Calculated properties

At the GGA-PBEsol level, RuIr2MnV2 (I4mm) shows a ρ of 13.21 g/cc, an average nearest-neighbor distance of 2.560 Å, a lattice parameter a of 4.323 Å, a cell parameter along the c axis of 17.28 Å, a mean interatomic distance between ruthenium and its 14 nearest neighbouring atoms of 2.773 Å and a mean interatomic distance between iridium and its 14 nearest neighbouring atoms of 2.768 Å.

At the r²SCAN level, GaY3O (Pm-3m) shows a ρ of 5.681 g/cc, an average nearest-neighbor distance of 2.538 Å, a lattice parameter a of 4.688 Å and an average Ga-site bond length (12 nearest neighbors) of 3.315 Å.

According to r²SCAN, VMnF6 (R-3) has a ρ of 3.649 g/cc, an average nearest-neighbor distance of 1.891 Å, a lattice parameter a of 5.041 Å, a cell parameter along the c axis of 13.64 Å and an average V-site bond length (6 nearest neighbors) of 1.870 Å.

At the r²SCAN level, In4AlSb5 (I-4m2) shows a ρ of 5.346 g/cc, an average nearest-neighbor distance of 2.794 Å, a lattice parameter a of 4.591 Å, a cell parameter along the c axis of 32.27 Å and an average Sb-site bond length (4 nearest neighbors) of 2.807 Å.

According to HSE, HgNa2GeSe4 (I-42m) has a ρ of 5.302 g/cc, an average nearest-neighbor distance of 2.615 Å, a lattice parameter a of 7.646 Å, a cell parameter along the c axis of 6.803 Å and an average Na-site bond length (14 nearest neighbors) of 3.467 Å.

At the r²SCAN level, CuRhIr3 (Cm) shows a ρ of 18.09 g/cc, an average nearest-neighbor distance of 2.655 Å, a lattice parameter a of 8.468 Å, a cell parameter along the b axis of 3.798 Å, a cell parameter along the c axis of 5.978 Å and an angle β between the conventional lattice vectors a and c of 134.8 degrees.

According to GGA-PBEsol, InBSb2 (Pmm2) has a ρ of 6.837 g/cc, an average nearest-neighbor distance of 2.797 Å, a lattice parameter a of 5.359 Å, a cell parameter along the b axis of 5.394 Å, a cell parameter along the c axis of 3.102 Å and an average B-site bond length (6 nearest neighbors) of 2.902 Å.

At the r²SCAN level, Al5Rh4Ta (P4/mmm) shows a ρ of 8.709 g/cc, an average nearest-neighbor distance of 2.597 Å, a lattice parameter a of 2.953 Å, a cell parameter along the c axis of 15.91 Å and an average Rh-site bond length (8 nearest neighbors) of 2.571 Å.

According to r²SCAN, Ta4TiVN6 (P-6) has a ρ of 11.57 g/cc, an average nearest-neighbor distance of 2.056 Å, a lattice parameter a of 5.137 Å, a cell parameter along the c axis of 5.691 Å and an average Ti-site bond length (6 nearest neighbors) of 2.147 Å.

At the r²SCAN level, CuInSnS4 (I-4) shows a ρ of 4.247 g/cc, an average nearest-neighbor distance of 2.350 Å, a lattice parameter a of 5.535 Å, a cell parameter along the c axis of 10.86 Å and an average Sn-site bond length (4 nearest neighbors) of 2.425 Å. Experiment gives CuInSnS4 (cubic, Fd-3m) a density of 4.906 g/cm³ (calculated from X-ray cell). Experiment gives CuInSnS4 (I-4) a = 5.511, c = 11.13 Å (nanostructure, powder XRD).

According to r²SCAN, RaTe2 (C2/c) has a ρ of 5.977 g/cc, an average nearest-neighbor distance of 3.091 Å, a lattice parameter a of 10.96 Å, a cell parameter along the b axis of 5.424 Å, a cell parameter along the c axis of 10.20 Å and an angle β between the conventional lattice vectors a and c of 118.2 degrees.

According to r2SCAN+rVV10, WMgSe4 (C2/c) has a ρ of 5.835 g/cc, an average nearest-neighbor distance of 2.445 Å, a lattice parameter a of 7.422 Å, a cell parameter along the b axis of 15.72 Å, a cell parameter along the c axis of 6.227 Å and an angle β between the conventional lattice vectors a and c of 124.8 degrees.

According to GGA-PBEsol, VRbOBr2Cl2 (C2) has a ρ of 3.300 g/cc, an average nearest-neighbor distance of 2.267 Å, a cell parameter along the c axis of 7.068 Å, an angle β between the conventional lattice vectors a and c of 104.9 degrees, an average distance from Br to the nearest atom of 2.412 Å and an average distance from Cl to the nearest atom of 2.274 Å.

At the r²SCAN level, V2Mn3Si (R-3m) (remark: doubtful) shows a ρ of 6.346 g/cc, an average nearest-neighbor distance of 2.503 Å, a lattice parameter a of 4.811 Å, a cell parameter along the c axis of 11.55 Å and an average V-site bond length (16 nearest neighbors) of 2.833 Å.

According to r²SCAN, Nb4C2PS (P-6m2) has a ρ of 6.931 g/cc, an average nearest-neighbor distance of 2.309 Å, a lattice parameter a of 3.317 Å, a cell parameter along the c axis of 11.53 Å and an average Nb-site bond length (3 nearest neighbors) of 2.218 Å.

At the r²SCAN level, AgCu2Al2 (P3m1) shows a ρ of 6.388 g/cc, an average nearest-neighbor distance of 2.482 Å, a lattice parameter a of 4.098 Å, a cell parameter along the c axis of 5.164 Å and an average Ag-site bond length (11 nearest neighbors) of 2.766 Å.

At the r²SCAN level, CaBr2Cl2 (P-1) shows a ρ of 3.025 g/cc, an average nearest-neighbor distance of 2.573 Å, a lattice parameter a of 5.636 Å, a cell parameter along the b axis of 7.625 Å, a cell parameter along the c axis of 8.120 Å and an average distance from Cl to the nearest atom of 2.435 Å.

According to HSE, CsFr3Br4I4 (Amm2) has a ρ of 4.014 g/cc, an average nearest-neighbor distance of 3.163 Å, a lattice parameter a of 7.572 Å, a cell parameter along the b axis of 7.572 Å, a cell parameter along the c axis of 23.51 Å and an average first-shell bond length around the I site of 3.120 Å.

At the r²SCAN level, HgSr2F6 (Immm) shows a ρ of 5.822 g/cc, an average nearest-neighbor distance of 2.443 Å, a lattice parameter a of 4.045 Å, a cell parameter along the b axis of 5.709 Å, a cell parameter along the c axis of 12.10 Å and a mean interatomic distance between strontium and its 8 nearest neighbouring atoms of 2.492 Å.

At the HSE level, Sr2Hf2ZrO8 (C2/m) shows a ρ of 6.300 g/cc, an average nearest-neighbor distance of 2.129 Å, a lattice parameter a of 11.86 Å, a cell parameter along the b axis of 6.515 Å, a cell parameter along the c axis of 5.480 Å and an angle β between the conventional lattice vectors a and c of 110.7 degrees.

According to r²SCAN, ZrCaTeO6 (P312) has a ρ of 4.778 g/cc, an average nearest-neighbor distance of 2.005 Å, a lattice parameter a of 5.372 Å, a cell parameter along the c axis of 4.936 Å and an average Zr-site bond length (6 nearest neighbors) of 2.103 Å.

At the r²SCAN level, Cd4BeSe5 (I-4) shows a ρ of 5.456 g/cc, an average nearest-neighbor distance of 2.451 Å, a lattice parameter a of 9.342 Å, a cell parameter along the c axis of 5.953 Å and an average Cd-site bond length (4 nearest neighbors) of 2.653 Å.

At the r²SCAN level, SnGeP2 (I-42d) shows a ρ of 4.621 g/cc, an average nearest-neighbor distance of 2.457 Å, a lattice parameter a of 6.596 Å, a cell parameter along the c axis of 8.368 Å and an average Sn-site bond length (4 nearest neighbors) of 2.797 Å.

According to r²SCAN, SrBaI4 (R-3m) has a ρ of 4.442 g/cc, an average nearest-neighbor distance of 3.494 Å, a lattice parameter a of 5.797 Å, a cell parameter along the c axis of 28.23 Å and a mean interatomic distance between iodine and its 4 nearest neighbouring atoms of 3.544 Å.